{"formula": "SrHOBr", "sg": "P63mc", "xc": "PET-OMAD-S (machine-learned potential)", "remark": "without LO-TO splitting", "highest optical phonon frequency at Γ [cm^-1]": 3592}
{"formula": "PdZr2", "sg": "I4/mcm", "xc": "PET-MAD-S 1.6 (machine-learned potential)", "remark": "without LO-TO splitting", "highest optical phonon frequency at Γ [cm^-1]": 214}
{"formula": "indium(II) selenide (InSe)", "sg": "C2/m", "case": "-4.5% [001] uniaxial strain, lateral dimensions fixed", "expt.": "unstrained InSe (gamma (layered), R3m): highest zone-centre phonon 227 cm⁻¹ (Raman)", "xc": "vdW-DF2", "remark": "without LO-TO splitting", "highest optical phonon frequency at Γ [cm^-1]": 195}
{"formula": "Li2Pb", "sg": "Cmcm", "xc": "PBEsol", "remark": "without LO-TO splitting", "highest optical phonon frequency at Γ [cm^-1]": 356}
{"formula": "WCo3In2", "sg": "P4/mmm", "xc": "PET-OMat-S (machine-learned potential)", "remark": "without LO-TO splitting", "highest optical phonon frequency at Γ [cm^-1]": 211}
{"formula": "SiGe", "sg": "R-3m", "expt.": "Si0.5Ge0.5 (diamond-type random alloy, Fd-3m): highest zone-centre phonon 490 cm⁻¹ (film, 300 K, Raman scattering)", "xc": "PET-OMat-S (machine-learned potential)", "remark": "without LO-TO splitting", "highest optical phonon frequency at Γ [cm^-1]": 473}
{"formula": "Cd2HfO4", "sg": "C2/m", "case": "+0.75% (001) biaxial strain", "xc": "PBEsol", "remark": "without LO-TO splitting", "highest optical phonon frequency at Γ [cm^-1]": 664}
{"formula": "CoNi2Ag", "sg": "R-3m", "xc": "PET-OMat-S (machine-learned potential)", "remark": "without LO-TO splitting", "highest optical phonon frequency at Γ [cm^-1]": 278}
{"formula": "NiAu7", "sg": "Fm-3m", "xc": "HSE06", "remark": "without LO-TO splitting", "highest optical phonon frequency at Γ [cm^-1]": 164}
{"formula": "Na2AcYS4", "sg": "P2/m", "case": "under 1.5 GPa pressure", "xc": "PBEsol", "remark": "without LO-TO splitting", "highest optical phonon frequency at Γ [cm^-1]": 277}
{"formula": "LaIrGe2Si", "sg": "I4mm", "xc": "MACE-MPA-0 (machine-learned potential)", "remark": "without LO-TO splitting", "highest optical phonon frequency at Γ [cm^-1]": 358}
{"formula": "Hf2TiCN2", "sg": "Imm2", "xc": "SevenNet-l3i5 (machine-learned potential)", "remark": "without LO-TO splitting", "highest optical phonon frequency at Γ [cm^-1]": 601}
{"formula": "In2GaSb3", "sg": "I-4m2", "xc": "PET-OMAD-S (machine-learned potential)", "remark": "without LO-TO splitting", "highest optical phonon frequency at Γ [cm^-1]": 198}
{"formula": "In3Al2GaSb6", "sg": "P31m", "xc": "SevenNet-0 (machine-learned potential)", "remark": "without LO-TO splitting", "highest optical phonon frequency at Γ [cm^-1]": 272}
{"formula": "TaAu", "sg": "Cmcm", "case": "lattice fixed to that of TaPt", "xc": "HSE12s", "remark": "without LO-TO splitting", "highest optical phonon frequency at Γ [cm^-1]": 207}
{"formula": "Ag2ZnGeSe2Te2", "sg": "C2", "xc": "r²SCAN", "remark": "without LO-TO splitting", "highest optical phonon frequency at Γ [cm^-1]": 252}
{"formula": "AgTlSe2", "sg": "R-3m", "case": "+2.4% (11-20) biaxial strain", "xc": "HSE06", "remark": "doubtful: the cells may differ in a second way, such as a distortion that only some of them made, so their differences needn't come from the stated change; without LO-TO splitting", "highest optical phonon frequency at Γ [cm^-1]": 176}
{"formula": "Zn4TaPN6", "sg": "Cm", "case": "lattice fixed to that of Zn4AsPN6", "xc": "PBEsol", "remark": "without LO-TO splitting", "highest optical phonon frequency at Γ [cm^-1]": 937}
{"formula": "HgCdSe2", "sg": "Cm", "xc": "PET-OMat-S+D3(BJ) (machine-learned potential)", "remark": "without LO-TO splitting", "highest optical phonon frequency at Γ [cm^-1]": 185}
{"formula": "SrCaI4", "sg": "P2/m", "case": "-1% (100) biaxial strain", "xc": "r2SCAN+D3(BJ)", "remark": "without LO-TO splitting", "highest optical phonon frequency at Γ [cm^-1]": 195}
{"formula": "zirconium(IV) selenide (ZrSe2)", "sg": "Pbca", "xc": "r²SCAN", "remark": "without LO-TO splitting", "highest optical phonon frequency at Γ [cm^-1]": 264}
{"formula": "CaCd2ZnSe4", "sg": "R3m", "xc": "PET-MAD-S 1.6 (machine-learned potential)", "remark": "without LO-TO splitting", "highest optical phonon frequency at Γ [cm^-1]": 256}
{"formula": "LaPt2Si", "sg": "R-3m", "xc": "PBEsol", "remark": "without LO-TO splitting", "highest optical phonon frequency at Γ [cm^-1]": 322}
{"formula": "CaCo2SiSb", "sg": "I4mm", "xc": "r²SCAN", "remark": "without LO-TO splitting", "highest optical phonon frequency at Γ [cm^-1]": 388}